| compound | symmetry | case | method | remark | ω_max(Γ) [cm^-1] | experimental value |
|---|---|---|---|---|---|---|
| Sc4ZrS | C2/c | - | MACE-MPA-0 (machine-learned potential) | without LO-TO splitting | 375 | - |
| W3MoSi2 | Fmm2 | - | PET-MAD-S 1.6 (machine-learned potential) | without LO-TO splitting | 481 | - |
| Ta8Ni | I4/mmm | - | EAM (force field) | without LO-TO splitting | 160 | - |
| Zr2Fe3Ni | R-3m | - | SevenNet-l3i5 (machine-learned potential) | not the ground state; without LO-TO splitting | 293 | - |
| NiSiP2 | P-4m2 | - | GGA-PBEsol | without LO-TO splitting | 528 | - |
| Co5Cu | P2/m | - | MEAM (force field) | without LO-TO splitting | 255 | - |
| Au2Pb | Fd-3m | (001)-plane biaxial strain: -1.5% | GGA-PBEsol | without LO-TO splitting | 190 | - |
| B6P3BiSb2 | P3m1 | - | GGA-PBEsol | without LO-TO splitting | 769 | - |
| SnHgS2 | P3m1 | - | PET-OMat-S (machine-learned potential) | without LO-TO splitting | 343 | - |
| SrVFeP2 | I-4m2 | - | PET-OMat-S (machine-learned potential) | without LO-TO splitting | 395 | - |
| zinc orthogermanate | R-3 | -2% uniaxial strain parallel to [0001] | HSE | without LO-TO splitting | 816 | unstrained Zn2GeO4 (R-3): highest zone-centre phonon = 802 cm⁻¹ (micro-Raman) |
| CdInAsS | R3m | - | PET-MAD-S 1.6 (machine-learned potential) | without LO-TO splitting | 267 | - |
| FePt2Pd6 | C2/m | - | MACE-MPA-0 (machine-learned potential) | without LO-TO splitting | 196 | - |
| Pb2MgZnSe4 | Pmmm | - | MACE-MPA-0 (machine-learned potential) | without LO-TO splitting | 168 | - |
| Nb2MoIr | Fm-3m | - | HSE | without LO-TO splitting | 229 | - |
| Pt2Al3 | P-3m1 | +2.4% uniaxial strain along [0001] | PET-OMat-S (machine-learned potential) | without LO-TO splitting | 323 | - |
| MgAgAlSe3 | Cm | - | GGA-PBEsol | without LO-TO splitting | 383 | - |
| SrB6 | Pm-3m | -1.5% uniaxial strain along [110] | PET-OMat-S (machine-learned potential) | without LO-TO splitting | 1200 | - |
| C10H16O5 | P1 | - | rVV10 | without LO-TO splitting | 3345 | - |
| Zr2HgAl | P4/mmm | - | GGA-PBEsol | without LO-TO splitting | 307 | - |
| W2MoNi | Fm-3m | - | EAM (force field) | without LO-TO splitting | 214 | - |
| PbAl2ZrO6 | Amm2 | - | SevenNet-l3i5 (machine-learned potential) | without LO-TO splitting | 737 | - |
| β-krypton(II) fluoride | - | pressurized to 2 GPa | r²SCAN+D3(BJ) | without LO-TO splitting | 530 | - |
| SrCaCr2O8 | I-4m2 | - | CAM-B3LYP+SOC | without LO-TO splitting | 988 | - |
| Li7Nb12N24 | P-1 | - | r²SCAN | without LO-TO splitting | 801 | - |
| Zr3PbC | Cmcm | - | MACE-MPA-0 (machine-learned potential) | without LO-TO splitting | 376 | - |
| Hf2Ti2Cr3N7 | R3m | - | MACE-MPA-0 (machine-learned potential) | without LO-TO splitting | 480 | - |
| H5NCl2 | Imm2 | - | rev-vdW-DF2 | without LO-TO splitting | 3156 | - |
| NaAg2VS3Se | Cm | - | r²SCAN | without LO-TO splitting | 436 | - |
| Na2InAlS4 | I-4 | - | PET-OMat-S (machine-learned potential) | without LO-TO splitting | 423 | - |
| Ca2CdTe3 | Immm | - | r²SCAN | without LO-TO splitting | 179 | - |
| Ba3HfZr2As6 | C2/m | - | SevenNet-0 (machine-learned potential) | without LO-TO splitting | 174 | - |